HSE predicts that Si35C37 [P3m1] has a volume per atom of 10.1 Å³/atom. r²SCAN gives In4Sn3Ta3S20 [Pm, no. 6] a volume per atom of 24.1 Å³/atom. HSE predicts that AgBi5Ta4O18 [Cm] has a volume per atom of 13.8 Å³/atom. r²SCAN predicts that BaCaSiO4 [P212121] has a volume per atom of 13.9 Å³/atom. As measured, BaCaSiO4 (P63mc) has a volume of 13.17 Å³/atom (diffraction). r²SCAN predicts that W3Mo3C4 [P63cm, no. 185] (spin polarisation off) has a volume per atom of 11.7 Å³/atom. GGA-PBEsol predicts that ε-Cu3Sb [Pmmn, no. 59] has a volume per atom of 14.3 Å³/atom. r2SCAN+rVV10 gives TlLaTiO4 [P4/nmm, no. 129] a volume per atom of 14.9 Å³/atom. r²SCAN predicts that CsTa2W7Si18C2N34 [Amm2, no. 38] has a volume per atom of 13.5 Å³/atom. r²SCAN predicts that Zn4P6ON12 [I-43m] has a volume per atom of 11.2 Å³/atom. GGA-PBEsol gives AcNbO4 [P2/c, no. 13] a volume per atom of 14.4 Å³/atom. rev-vdW-DF2 gives Tl2BaO2 [R-3m] a volume per atom of 22.8 Å³/atom. r²SCAN predicts that LiZrPd [P4/nmm, no. 129] has a volume per atom of 17.5 Å³/atom.